Calculations on Ru$_\text{Rh}$ in tetragonal V$_2$WRh [P4/mmm] (1 in 8) with DFT (r2SCAN) yield a lattice constant a of 3.039 Å, a lattice constant c of 6.061 Å, a mean distance from the doped site to its 8 nearest neighbours of 2.634 Å and a change in volume per atom of -0.129 %.
Calculations on orthorhombic NbSn$_5$ [Pmma] with DFT (r2SCAN) yield a lattice constant a of 9.883 Å, a lattice constant b of 4.091 Å and a lattice constant c of 7.378 Å.
Calculations on Ge$_\text{Si}$ in orthorhombic Ta$_5$B$_2$Si [Fmmm] (1 in 4) with DFT (r2SCAN) yield a lattice constant a of 8.799 Å, a lattice constant b of 8.803 Å, a lattice constant c of 11.57 Å, a mean distance from the doped site to its 10 nearest neighbours of 2.717 Å and a change in volume per atom of 0.387 %.
Calculations on a 2D sheet of MgTeMoO$_6$ with DFT (r2SCAN) yield a lattice constant a of 5.002 Å, a lattice constant b of 5.299 Å and a height between the outermost atoms of 7.585 Å.
With DFT (r2SCAN), we obtain for N$_\text{C}$ (site 4 of 8) in trigonal Ta$_4$MoSi$_3$C$_8$ [P3m1] (1 in 24) a lattice constant a of 3.217 Å, a lattice constant c of 22.36 Å, a mean distance from the doped site to its 4 nearest neighbours of 1.994 Å and a change in volume per atom of -0.313 %.
Calculations on monoclinic IrNiSe$_4$ [C2/m] with r2SCAN+D3(BJ) yield a lattice constant a of 11.79 Å, a lattice constant b of 3.625 Å and a lattice constant c of 6.264 Å.
With DFT (r2SCAN), we obtain for Ag$_\text{Mg}$ in double perovskite MgLa$_2$GeO$_6$ (1 in 4) a lattice constant a of 5.582 Å, a lattice constant c of 13.40 Å, a mean distance from the doped site to its 6 nearest neighbours of 2.203 Å and a change in volume per atom of 2.698 %.
Calculations on monoclinic Sr$_5$CaO$_6$ [C2/m] with hybrid DFT (HSE06) yield a lattice constant a of 6.245 Å, a lattice constant b of 10.82 Å, a lattice constant c of 6.240 Å, a density of 4.798 g/cm³, a mean distance to the nearest neighbour of 2.509 Å and a β of the conventional cell of 109.5 °.
Calculations on monoclinic Y$_6$As$_5$Bi [C2/m] with DFT (r2SCAN) yield a lattice constant a of 7.244 Å, a lattice constant b of 12.54 Å and a lattice constant c of 7.234 Å.
Calculations on tetragonal VIr with DFT (r2SCAN) yield a lattice constant a of 2.737 Å and a lattice constant c of 3.641 Å. In experiments on it, a = 2.748, c = 3.651 Å (diffraction).
Calculations on Cl$_\text{Te}$ (4-fold site) in tetragonal Pt$_4$AgTe$_8$ [I$\bar{4}$m2] (1 in 16) with DFT (r2SCAN) yield a lattice constant a of 8.032 Å, a lattice constant c of 11.32 Å, a mean distance from the doped site to its 4 nearest neighbours of 2.851 Å and a change in volume per atom of -0.427 %.
With DFT (r2SCAN), we obtain for cubic Laves phase Mg$_2$Th a lattice constant a of 8.552 Å. Experimentally, Mg2Th (Fd-3m) has a = 8.57 Å (C15, form stable at and above 800 C).